{"formula": "orthorhombic BaAlIn₂Ge", "sg": "#44", "xc": "HSE12s", "volume [Å³/atom]": 26.9}
{"formula": "tetragonal AgInSn₂", "sg": "#123", "xc": "r2SCAN", "lattice constant a [Å]": 3.303, "lattice constant c [Å]": 8.928, "density [g/cm³]": 7.845, "mean distance to the nearest neighbour [Å]": 3.118, "shortest distance from Ag to its first shell of neighbours [Å]": 3.056, "longest distance from Ag to its first shell of neighbours [Å]": 3.303}
{"formula": "trigonal Cd₃HgSe₄", "sg": "#156", "case": "fixed Cd₃HgS₄ cell", "xc": "RS-DDH", "calculated smallest direct gap [eV]": 1.242}
{"formula": "orthorhombic La₂Ga₂O₂Se₃S", "sg": "#26", "xc": "HISS", "calculated band gap [eV]": 3.12}
{"formula": "orthorhombic Cu₃Sn", "sg": "#71", "xc": "AM05", "volume [Å³/atom]": 13.8, "observed": "Cu3Sn (Cmcm): volume = 14.29 Å³/atom (293 K, diffraction)"}
{"formula": "trigonal GaAsSiTe", "sg": "#156", "xc": "rev-vdW-DF2", "volume [Å³/atom]": 26.3}
{"formula": "cubic ZnO", "sg": "#216", "case": "uniaxial [001] strain of +1.5%", "xc": "PBEsol+D3", "energy relative to the unstrained cell [meV/atom]": 0.378, "uniaxial stress, positive in tension [GPa]": 0.692}
{"formula": "tetragonal SrAu₂Ge₂", "sg": "#139", "xc": "PBEsol", "density of states within about 0.2 eV of the Fermi level [states/eV per atom]": 0.457, "Drude plasma energy (mean over directions) [eV]": 6.182, "Drude plasma energy (in the basal plane) [eV]": 6.923, "resistivity times mean free path, ρλ (mean over directions) [10⁻¹⁶ Ω m²]": 11.33, "resistivity times mean free path, ρλ (in the basal plane) [10⁻¹⁶ Ω m²]": 9.146, "resistivity times mean free path, ρλ (along c) [10⁻¹⁶ Ω m²]": 21.65}
{"formula": "Zr6HfAl", "sg": "P-6m2", "xc": "r2SCAN", "lowest optical phonon at the zone centre (negative if imaginary) [cm⁻¹]": 86.93}
{"formula": "trigonal Ta₄W₂Mo₃", "sg": "#164", "xc": "PBEsol", "density of states within about 0.2 eV of the Fermi level [states/eV per atom]": 0.566, "shear modulus (Hill average) [GPa]": 106.3, "Young's modulus (Hill average) [GPa]": 280.3, "elastic constant C11 [GPa]": 391.3, "elastic constant C12 [GPa]": 189.3, "elastic constant C13 [GPa]": 193.8}
{"formula": "tetragonal Na₂HOCl", "sg": "#99", "xc": "r2SCAN+D3(BJ)", "remark": "doubtful", "hole mass (harmonic mean over directions) [m_e]": 1.979}
{"formula": "Sr4OSe3", "sg": "Pmmm", "xc": "MACE-MPA-0 (machine-learned potential)", "lowest optical phonon at the zone centre (negative if imaginary) [cm⁻¹]": -106.9}
{"formula": "PtMn3B2", "sg": "Fmm2", "xc": "PBEsol", "magnetic moment [μB/atom]": 0.69}
{"formula": "orthorhombic FeB", "sg": "#63", "xc": "r2SCAN", "volume [Å³/atom]": 8.1, "observed": "FeB (Pnma): volume = 8.23 Å³/atom (300 K, diffraction)"}
{"formula": "monoclinic CdSnGeZnO₄", "sg": "#6", "xc": "r2SCAN", "lattice constant a [Å]": 4.756, "lattice constant b [Å]": 3.172, "lattice constant c [Å]": 7.708, "density [g/cm³]": 6.188, "mean distance to the nearest neighbour [Å]": 2.002, "β of the conventional cell [°]": 91.43}
{"formula": "rhombohedral MgCd₄Se₅", "sg": "#160", "case": "(0001)-plane biaxial strain: -1.2%", "xc": "HSE06", "calculated smallest direct gap [eV]": 1.721, "energy relative to the unstrained cell [meV/atom]": 2.278, "mean in-plane stress, positive in tension [GPa]": -1.076}
{"formula": "trigonal SrMg₂H₆", "sg": "#162", "xc": "vdW-DF-C09", "calculated band gap [eV]": 3.00}
{"formula": "L12 Fe₃Ge", "case": "uniaxial [111] strain of -2%", "xc": "BEEF-vdW", "density of states within about 0.2 eV of the Fermi level [states/eV per atom]": 0.795, "mean Fermi velocity [10⁵ m/s]": 2.605, "spin polarisation near the Fermi level [%]": -40.75, "largest spin moment on one atom [μB]": 2.228, "energy relative to the unstrained cell [meV/atom]": 4.119, "uniaxial stress, positive in tension [GPa]": -5.449, "observed": "unstrained Fe3Ge (Pm-3m): ordered moment = 2.2 μB (for Fe, by magnetisation measurements)"}
{"formula": "trigonal SnGe₆C", "sg": "#156", "case": "uniaxial [0001] strain of +2.25%", "xc": "GFN1-xTB (tight binding)", "remark": "without LO-TO splitting", "highest zone-center phonon [cm-1]": 484}
{"formula": "SrSn5", "sg": "P6/mmm", "xc": "MACE-MPA-0 (machine-learned potential)", "bulk modulus [GPa]": 37}
{"formula": "Cu2MgSnS4", "sg": "I-42m", "xc": "PBEsol", "volume [Å³/atom]": 20.2}
{"formula": "rhombohedral Rh₂Cu₃", "sg": "#166", "xc": "r2SCAN", "density of states within about 0.2 eV of the Fermi level [states/eV per atom]": 0.888, "spin polarisation near the Fermi level [%]": -67.26, "largest spin moment on one atom [μB]": 0.936, "Drude plasma energy (mean over directions) [eV]": 5.085, "Drude plasma energy (in the basal plane) [eV]": 4.921, "Drude plasma energy (along c) [eV]": 5.399}
{"formula": "BaCaCu2Si2", "sg": "P-3m1", "xc": "PBEsol", "lowest optical phonon at the zone centre (negative if imaginary) [cm⁻¹]": 78.72, "resistivity from phonons at 300 K (in the basal plane) [μΩ cm]": 18.10, "resistivity from phonons at 300 K (along c) [μΩ cm]": 74.49, "electron-phonon coupling constant λ": 0.434, "electrons' mean free path at 300 K [nm]": 5.344}
{"formula": "Mo2RuNi", "sg": "Pmm2", "xc": "PBEsol", "volume [Å³/atom]": 13.6}
{"formula": "Nb4AuGaC2", "sg": "P-6m2", "xc": "PBEsol", "density of states within about 0.2 eV of the Fermi level [states/eV per atom]": 0.370, "shear modulus (Hill average) [GPa]": 104.7, "Young's modulus (Hill average) [GPa]": 268.2, "elastic constant C11 [GPa]": 341.1, "elastic constant C12 [GPa]": 122.2, "elastic constant C13 [GPa]": 148.3}
{"formula": "trigonal CsCdGaCl₆", "sg": "#149", "xc": "PBEsol+D3(BJ)", "formation energy [eV/atom]": -1.45}
{"formula": "rhombohedral Ti₃NbC₄", "sg": "#166", "xc": "r2SCAN", "density of states within about 0.2 eV of the Fermi level [states/eV per atom]": 0.238}
{"formula": "Ta2Li", "sg": "P21/m", "case": "at 20 GPa", "xc": "HSE06", "remark": "without LO-TO splitting", "highest zone-center phonon [cm-1]": 561}
{"formula": "rhombohedral La₂Rh₃Ge", "sg": "#166", "xc": "r2SCAN", "resistivity times mean free path, ρλ (along c) [10⁻¹⁶ Ω m²]": 10.75}
{"formula": "hexagonal TaCuSn", "sg": "#194", "xc": "WC", "density of states within about 0.2 eV of the Fermi level [states/eV per atom]": 0.830}
{"formula": "tetragonal CaMgYZn", "sg": "#99", "xc": "r2SCAN", "resistivity times mean free path, ρλ (along c) [10⁻¹⁶ Ω m²]": 16.83}
{"formula": "rhombohedral NaLiSn₂I₆", "sg": "#146", "xc": "PBEsol", "density [g/cm³]": 4.621, "mean distance to the nearest neighbour [Å]": 3.027, "lattice constant a [Å]": 7.745, "lattice constant c [Å]": 21.35, "mean distance from the I site to its 4 nearest neighbours [Å]": 3.115}